Simulation summary

[SevenNet-0 (machine-learned potential)] GeZrO4 (Cmmm): B0 = 196 GPa [experimental value: GeZrO4 (I41/a): bulk modulus 238 GPa]
[r²SCAN] Sn8C5Ge3 (Pm), external pressure of 10 GPa: lattice constant a = 8.358 Å, cell parameter along the b axis = 3.135 Å, cell length c = 10.96 Å, density ρ = 7.301 g/cm^3, mean nearest-neighbour distance = 2.083 Å, avg. 1NN shell distance (Sn site) = 2.149 Å
[HSE06@PBE] PdNa2C2 (P-3m1): calculated energy band gap = 1.65 eV [experimental value: smallest direct gap 2.09 eV (powder, diffuse reflectance)]
[LDA] Hf2Te3S3, 2D sheet, +1% equibiaxial in-plane strain: work function = 4.85 eV
[PBEsol] Cu2MnGaSe4 (I-4): atomic volume = 21.3 Å3/atom
[WC] GaInS2, 2D sheet: calculated direct band gap = 2.109 eV
[PBE+U] CoScBa3O6 (R-3c): lattice constant a = 10.22 Å, cell length c = 11.04 Å
[PBEsol] TaSbO5 (Amm2): lattice constant a = 3.841 Å, cell parameter along the b axis = 3.863 Å, cell length c = 13.03 Å, density ρ = 6.575 g/cm^3, mean nearest-neighbour distance = 1.929 Å, shortest bond length from O to its first coordination sphere = 1.863 Å
[rev-vdW-DF2] Na4H3F (Pm-3m): atomic volume = 13.7 Å3/atom
[PBEsol] MoW7 (P-4m2), uniaxial strain ε = -0.8% along [001]: calculated energy band gap = 0.00 eV
[LDA] Pb5S2Se3 (R-3m), uniaxial strain ε = +1% along [11-20]: energy relative to the unstrained structure = 0.544 meV per atom, σ (uniaxial, tension positive) = 0.671 GPa
[PBE] Si2CGe (P-4m2) (remark: doubtful: it includes the strain energy of another functional's geometry): formation energy per atom = 0.33 eV/atom
[PBEsol] ZrSi3O8 (R3m): atomic volume = 20.0 Å3/atom
[LAK] TlBiSe2 (R-3m), at 3 GPa: atomic volume = 30.3 Å3/atom
[MACE-MPA-0 (machine-learned potential)] Ti3HfSi4 (P21/m), under biaxial strain of -1.5% in the (001) plane: energy relative to the unstrained structure = 7.045 meV per atom, average in-plane stress (tensile positive) = -4.966 GPa
[PBEsol] Mo2Nb2Ta2C3 (C2/m), under biaxial strain of +3% in the (001) plane: atomic volume = 13.8 Å3/atom
[rVV10] InGe2SbTe5 (P3m1) (remark: doubtful: the gap is so narrow that the bands may be crossed or inverted): calculated energy band gap = 0.12 eV
[HSE06@PBE] Ga4Se3S (P-6m2): calculated energy band gap = 1.50 eV
[PBE] TiTaN (Cmmm): density ρ = 10.33 g/cm^3, mean nearest-neighbour distance = 2.083 Å, lattice constant a = 7.009 Å, cell parameter along the b axis = 7.246 Å, cell length c = 3.074 Å, average distance from the Ta site to its 3 nearest neighbors = 2.143 Å
[optB88-vdW] TiSn2S4Se2 (P-3m1) (remark: doubtful: it includes the strain energy of another functional's geometry): formation energy per atom = -0.73 eV/atom
[SevenNet-l3i5 (machine-learned potential)] W2S3Se (P-6m2), P-6m2 order with 15% unlike pairs (remark: doubtful: it includes the strain energy of another functional's geometry): E − E(P-3m1 order, 20% unlike pairs) = -3.307 meV per atom
[PET-OMat-S (machine-learned potential)] SnGe3Si2N8 (Pm) (remark: without LO-TO splitting): top zone-centre optical mode = 919 cm-1
[r2SCAN+D3(BJ)] PtHfS4 (P2/m): density ρ = 6.747 g/cm^3, mean nearest-neighbour distance = 2.439 Å, lattice constant a = 5.783 Å, cell parameter along the b axis = 3.594 Å, cell length c = 5.945 Å, conventional unit-cell parameter β = 91.66 °
[PBE+D3] ZnSiS3 (R3c): harmonic mean of the directional hole effective masses = 0.648 mₑ
[PBEsol] InGa4P2Sb3 (R3m): atomic volume = 26.2 Å3/atom
[PW91] PbSnGe2 (P-4m2), under biaxial strain of -1% in the (110) plane (remark: doubtful): average DOS within approximately ±0.2 eV of the Fermi level = 0.126 states/eV per atom
[optB86b-vdW] nickel (Fm-3m): average DOS within approximately ±0.2 eV of the Fermi level = 1.676 states/eV per atom, ⟨vF⟩ = 2.777 10⁵ m/s, spin polarisation near the Fermi level = -79.54 %, Voigt–Reuss–Hill shear modulus = 97.66 GPa, Hill Young's modulus EH = 253.9 GPa, C11 = 291.8 GPa [experimental value: shear modulus 76 GPa (electroformed), Young's modulus 207 GPa, C11 248.1 GPa (single crystal, 300 K)]
[PBEsol] AlFeLa2O6 (Fm-3m): magnetization M = 0.10 Bohr magnetons per atom
[PBE] MoW2Te2SSe3, 2D sheet: calculated energy band gap = 1.37 eV
[PET-OMat-S (machine-learned potential)] BiGaNi6 (Pmm2): B0 = 157 GPa
[LDA] 2H-molybdenum ditelluride (remark: without LO-TO splitting): top zone-centre optical mode = 291 cm-1 [experimental value: highest zone-centre phonon 290 cm⁻¹ (micro-Raman)]
[PBE] Ge4SnC3 (P3m1), +1% biaxial strain in the (0001) plane: atomic volume = 16.5 Å3/atom